{"compound": "CsCl-type MoTa", "system": "shear strain of +5.4% between the [001] and [110] directions", "method": "EAM (force field)", "lowest zone-center optical phonon frequency (negative if imaginary) [cm-1]": 157.0}
{"compound": "RbFeBr4 (rubidium iron bromide)", "space_group": "P4/mmm, no. 123", "method": "DFT (LDA)", "magnetic moment [μB/atom]": 0.00}
{"compound": "N5Nb2Si2Zr", "space_group": "R3m, no. 160", "method": "PET-OMAD-S (machine-learned potential)", "remark": "without LO-TO splitting", "ω_max(Γ) [cm-1]": 672}
{"compound": "zinc fluoride", "space_group": "P3_121, no. 152", "method": "PET-OMat-S (machine-learned potential)", "mean atomic volume [Å³/atom]": 18.4, "experimental value": "ZnF2 (P42/mnm): volume 11.56 Å³/atom (293 K, diffraction)"}
{"compound": "Zr2Mo5CrN8", "space_group": "P2/m", "method": "DFT-PBEsol", "min. Zr–1NN distance [Å]": 2.227, "d_max from Zr to its first coordination shell [Å]": 2.263}
{"compound": "ScBiAl2O6 (scandium bismuth aluminum oxide)", "space_group": "I-42m, no. 121", "system": "7.5 GPa", "method": "DFT (LDA)", "computed E_g [eV]": 2.77}
{"compound": "Ge2MgO6Zn", "space_group": "R3, no. 146", "system": "ε_biax = +1% in the (0001) plane", "method": "DFT-PBEsol", "strain energy per atom [meV atom⁻¹]": 2.310, "average of the two in-plane principal stresses (tension taken as positive) [GPa]": 4.174}
{"compound": "FeLaO6Sb2", "space_group": "R3, no. 146", "system": "7.5 GPa", "method": "DFT-PBE", "magnetic moment [μB/atom]": 0.50}
{"compound": "Ir2Ni6TaSi3", "space_group": "Pm", "method": "PET-OMat-S (machine-learned potential)", "lowest zone-center optical phonon frequency (negative if imaginary) [cm-1]": 53.58}
{"compound": "GaAl4As5", "space_group": "Imm2", "method": "DFT-PBEsol", "remark": "doubtful", "electron band mass [mₑ]": 0.32}
{"compound": "tetragonal strontium zirconate", "space_group": "I4/mcm, no. 140", "method": "DFT-PBE", "ρ [g/cm^3]": 5.303, "mean nearest-neighbour distance [Å]": 2.210, "lattice parameter a [Å]": 5.815, "c lattice constant [Å]": 8.403, "avg. NN distance at the Zr site (6 neighbors) [Å]": 2.106, "experimental value": "density 5.3 g/cm³ (tetragonal perovskite, 1173 K, theoretical density), a = 5.85, c = 8.295 Å (tetragonal, high-temperature form, above 900 C)"}
{"compound": "Fe3CoMnNi intermetallic", "space_group": "P4mm, no. 99", "system": "shear strain of +3.6% between the [001] and [110] directions", "method": "LDA (VWN)", "remark": "doubtful", "magnetic moment [μB/atom]": 0.66}
{"compound": "calcium carbonate", "space_group": "Pnma, no. 62", "method": "DFT-r2SCAN", "lattice parameter a [Å]": 6.601, "unit-cell parameter b [Å]": 8.517, "c lattice constant [Å]": 4.442, "ρ [g/cm^3]": 2.662, "mean nearest-neighbour distance [Å]": 1.504, "shortest Ca–X distance (X any atom) [Å]": 2.364, "experimental value": "a = 5.739, b = 4.962, c = 7.971 Å (diffraction, on the paper's own axes), density 2.95 g/cm³ (aragonite, from specific gravity)"}
{"compound": "NbPtAl2 intermetallic", "space_group": "I-4m2, no. 119", "method": "DFT-PBEsol", "density of states within about 0.2 eV of the Fermi energy [states/eV per atom]": 0.775, "avg. Fermi velocity v_F [10⁵ m/s]": 3.276}
{"compound": "WVSeTe3", "space_group": "P3m1", "method": "DFT-PBE", "maximum site-projected spin moment [μ_B]": 1.277}
{"compound": "Mg4ZrN4 (magnesium zirconium nitride)", "space_group": "P-43m, no. 215", "system": "ε_biax = +1% in the (001) plane", "method": "TPSS", "hole effective mass (harmonic mean over directions) [mₑ]": 1.232}
{"compound": "CdMoO6Te", "system": "2D sheet, uniaxial strain ε_yy = +3%, y in-plane and ⊥ shortest lattice vector", "method": "PBE0@PBE", "ionization potential (IP) [eV]": 9.31}
{"compound": "Sc2YN3", "space_group": "P-3m1", "method": "DFT-PBEsol", "lattice parameter a [Å]": 3.256, "c lattice constant [Å]": 7.974, "ρ [g/cm^3]": 5.008, "mean nearest-neighbour distance [Å]": 2.287, "min. Y–1NN distance [Å]": 2.366, "d_max from Y to its first coordination shell [Å]": 2.366}
{"compound": "ScCu2InO4 (scandium copper indium oxide)", "space_group": "C2/m, no. 12", "system": "uniaxially strained by +1.5% along [001]", "method": "PW91", "computed smallest direct gap [eV]": 1.302}
{"compound": "AsB2N", "space_group": "P-6m2, no. 187", "method": "DFT (LDA)", "ΔH_f [eV/atom]": 0.63}
{"compound": "Ge3SiO8", "space_group": "P2", "system": "+4.5% uniaxial strain along [100]", "method": "CHGNet 0.3.0 (machine-learned potential)", "strain energy per atom [meV atom⁻¹]": 13.08, "axial stress under uniaxial loading (tensile positive) [GPa]": 10.12}
{"compound": "V2WMoS8", "space_group": "P-6m2", "system": "+2% uniaxial strain along [1-100]", "method": "DFT-HSE06", "magnetic moment [μB/atom]": 0.17}
{"compound": "Cd5Hg3S7Se", "space_group": "R3m, no. 160", "system": "uniaxially strained by +1.5% along [0001]", "method": "DFT-PBE", "average lateral strain [%]": -0.441}
{"compound": "Ta2O5", "space_group": "P21/m", "system": "on the lattice of V2O5", "method": "PBE+D3(BJ)", "lowest zone-center optical phonon frequency (negative if imaginary) [cm-1]": 53.18}